Simulation summary

Compound; Symmetry; System; experiment; Theory; Remark; Result
thallium monoselenide (TlSe); I4/mcm; -; -; LDA (VWN); doubtful; density of states within about 0.4 eV of the Fermi level 0.255 states/eV per atom
Cd2STe; P3m1; P3m1 order with 38% unlike pairs; -; PBEsol; -; volume 29.4 Å³ per atom
Sr3Pt2O7; C2/m; -; -; PBEsol; -; density of states within about 0.4 eV of the Fermi level 0.227 states/eV per atom
Sr2SbNbO6; Amm2; -; -; MACE-MPA-0 (machine-learned potential); -; formation energy -2.58 eV per atom
Rb2HgF4; I4/mmm; -; -; LAK; -; volume 20.8 Å³ per atom
strontium tin oxide (SrSnO3); P63/mmc; -; -; rSCAN; doubtful: it includes the strain energy of another functional's geometry; formation energy -2.20 eV per atom
AlNi; R-3m; +4.5% biaxial strain in the (0001) plane, other dimensions held; -; r2SCAN; -; "density of states within about 0.2 eV of the Fermi level 0.381 states/eV per atom; mean Fermi velocity 6.742 10⁵ m/s; energy relative to the unstrained cell 47.56 meV/atom; mean in-plane stress, positive in tension 12.66 GPa"
ScInGaN3; P3m1; -2.4% biaxial strain in the (10-10) plane; -; WC; -; mean electron effective mass 0.40 electron masses
gallium monoarsenide (GaAs); -; at 3 GPa; GaAs (F-43m) at ambient pressure: electron mass 0.07 m_e (300 K); GLLB-SC; -; mean electron effective mass 0.06 electron masses
LaYAl2O6; I-42m; at 1.5 GPa; -; HSE06@PBE; -; theoretical band gap 5.46 eV
V2Ru3FeGa2; Pn-3m; -; -; PBE; -; lattice constant a 5.961 Å
roquesite (copper indium disulfide); -; -1% biaxial strain in the (001) plane; unstrained CuInS2 (chalcopyrite, I-42d): band gap 1.5 eV; PBE+D3; -; theoretical band gap 0.00 eV
SnCdSSe; -; ultrathin sheet; -; LDA; doubtful; theoretical smallest direct gap 0.449 eV
cobalt metal (Co); Fm-3m; -; Co (cubic close-packed (fcc), nanocrystalline, Fm-3m): ordered moment 1.8 μB (film, 21.6 nm, for Co, 300 K, SQUID magnetometry); WC; -; "density of states within about 0.2 eV of the Fermi level 1.135 states/eV per atom; mean Fermi velocity 3.770 10⁵ m/s; spin polarisation near the Fermi level -72.91 %; largest spin moment on one atom 1.659 μB"
Sn2OF5; C2/m; -; -; PBE; -; theoretical band gap 1.84 eV
Ag3Li3Ga2; P-6m2; -; -; MACE-MPA-0 (machine-learned potential); -; bulk modulus 52 GPa
LiScCoH5; P4/nmm; -; -; PBE; -; theoretical band gap 0.21 eV
Bi3AlN4; P-43m; on the lattice of Y3AlN4; -; revPBE; -; theoretical band gap 0.00 eV
RuIr2Co; C2/m; +1.6% biaxial strain in the (001) plane, other dimensions held; -; PBE; -; net magnetic moment 0.38 μB per atom
TaNbN2; P321; +1.5% uniaxial strain along [1-100]; -; PBEsol; -; mean transverse strain -0.385 %
molybdic anhydride (MoO3); -; ultrathin sheet; -; PBE; -; "lattice constant a 3.679 Å; lattice constant b 3.930 Å; mean distance to the nearest neighbour 1.766 Å; height between the outermost atoms 6.384 Å"
Pb2HfZrO6; Fm-3m; -; -; AM05; -; theoretical band gap 2.36 eV
HfNb5N6; C2/m; -; -; LDA; -; volume 10.5 Å³ per atom
WGeSi; I4mm; -; -; r2SCAN; -; formation energy -0.06 eV per atom
WMo3N4; Imm2; -3.6% uniaxial strain along [001], other dimensions held; -; LDA; -; "mean distance to the nearest neighbour 2.119 Å; shortest distance from Mo to its first shell of neighbours 2.118 Å; longest distance from Mo to its first shell of neighbours 2.166 Å"
alpha-Ga4GeO8; C2/m; -; a = 12.169, b = 3.005, c = 9.414 Å (diffraction, on the paper's own axes); PBE; -; "lattice constant a 12.43 Å; lattice constant b 3.050 Å; lattice constant c 9.533 Å; density 5.392 g/cm³; mean distance to the nearest neighbour 1.877 Å; β of the conventional cell 125.2 °"
wurtzite copper monochloride; P63mc; -; CuCl (F-43m): hole mass 2 m_e; GFN1-xTB (tight binding); -; hole mass (harmonic mean over directions) 2.658 m_e
Ni2ZnGe; Fm-3m; -; -; RPBE; -; formation energy -0.20 eV per atom
RuCoSi4; R-3m; at 20 GPa; -; r2SCAN; doubtful: the average over energy may be far from the value at the Fermi level itself, and can even change the other way; density of states within about 0.2 eV of the Fermi level 0.270 states/eV per atom
hcp yttrium; P63/mmc; -0.75% uniaxial strain along [11-20]; unstrained Y (P63/mmc): volume 33.18 Å³/atom (diffraction); MEAM (force field); -; volume 33.1 Å³ per atom
NbWAl10; P312; +0.75% biaxial strain in the (0001) plane; -; PBEsol; -; "energy relative to the unstrained cell 1.433 meV/atom; mean in-plane stress, positive in tension 1.855 GPa"
Zr2SSe3; -; ultrathin sheet; -; PBE; -; mean electron effective mass 0.32 electron masses